Simulation summary

| Crystal | Space group | System | Method | Result | experimental value |
|---|---|---|---|---|---|
| orthorhombic Cs2FeTiO4 | Cmc21 | - | r2SCAN+U | ρ 4.42 g/cm³; E_hull (compound itself excluded from the hull) -7 meV/atom | - |
| orthorhombic Y(BH4)Br2 | I222 | gap: G0W0, wavelength: 589, thickness: 500 | r2SCAN+rVV10 with independent particles and G0W0's gap, at long wavelengths | independent-particle refractive index in the long-wavelength limit 1.76; long-wavelength birefringence in the independent-particle approximation 0.075 | - |
| orthorhombic Ta3OsIrB2 | Amm2 | - | GGA-PBE | E_form -0.59 eV/atom | - |
| triclinic BaBeGe2S6 | P1 | - | r2SCANh | theoretical direct gap Eg^dir 3.70 eV; ρ 3.60 g/cm³; E_hull (compound itself excluded from the hull) 12 meV/atom | - |
| rhombohedral ZrMnCuBe3 | R3m | - | r2SCAN meta-GGA | ρ 5.58 g/cm³; cohesive energy 4.21 eV/atom; density of states at the Fermi energy 0.569 per eV per atom | - |
| rhombohedral Al2Mo3O12 | R-3c | - | G0W0 with the Bethe-Salpeter equation (from r2SCAN) | theoretical G0W0+BSE optical gap 4.34 eV; G0W0-BSE energy of the first direct exciton 4.38 eV; theoretical exciton binding energy included in the optical gap 2.24 eV | - |
| monoclinic Rb2CrHfO4 | P2/m | - | r2SCAN meta-GGA | average volume per atom 15.6 Å3/atom | - |
| trigonal TlAsTeO6 | P312 | - | r2SCAN meta-GGA | theoretical energy gap 2.52 eV | - |
| CaFe2ZrO6 | C2/c | - | r2SCAN meta-GGA | average volume per atom 13.0 Å3/atom | - |
| VCr2Si6 | Immm | - | GGA-PBE | E_form -0.38 eV/atom | - |
| trigonal Ba3CaSi2O8 | P-3m1 | - | r2SCAN meta-GGA | ρ 4.95 g/cm³; E_hull (compound itself excluded from the hull) -9 meV/atom; cohesive energy 6.16 eV/atom | - |
| trigonal EuSO4 | P-3m1 | - | r2SCAN meta-GGA | theoretical energy gap 1.86 eV | - |
| rhombohedral Au3SI | R3m | - | rev-vdW-DF2 | ρ 8.93 g/cm³; E_hull (compound itself excluded from the hull) 108 meV/atom | - |
| TlI | Fm-3m | - | r2SCAN+rVV10 | theoretical direct gap Eg^dir 2.26 eV | TlI (Cmcm): band gap = 2.87 eV (single crystal, 2 K, polarised reflectance) |
| hexagonal YRhSi | P-62m | - | r2SCAN meta-GGA | average volume per atom 17.9 Å3/atom | - |
| orthorhombic SrMnSi2O6 | Imm2 | - | r2SCAN+U | ρ 5.28 g/cm³; E_hull (compound itself excluded from the hull) 300 meV/atom | - |
| BaZr(BO3)2 | R-3c | - | r2SCAN meta-GGA | elastic shear modulus 36 GPa; E-modulus 96 GPa | - |
| rhombohedral Tl2Zr(BO3)2 | R-3m | - | r2SCAN+rVV10 | bulk modulus B 68 GPa | - |
| tetragonal RbCuMoS4 | I-4 | - | HSE06 hybrid DFT | theoretical energy gap 2.03 eV | - |
| Li4OsN4 | P42/nmc | - | GGA-PBE | net magnetization 0.00 μB/atom | - |
| hexagonal NaAlO(CO3) | P-6 | - | HSE06 hybrid DFT | theoretical energy gap 6.39 eV | - |
| Sr4Ca2Cd3 | I4/mcm | - | r2SCAN meta-GGA | net magnetization 0.00 μB/atom | - |
| monoclinic RbFe(SO4)2 | C2/m | - | r2SCAN+U | largest atomic magnetic moment 4.06 Bohr magnetons; μ_0M_s 0.00 T; lowest energy among non-FM spin configurations, referenced to FM -9 meV per magnetic atom | - |
| K2NaSb | P4/nmm | - | r2SCAN+rVV10 | E_form -0.57 eV/atom | - |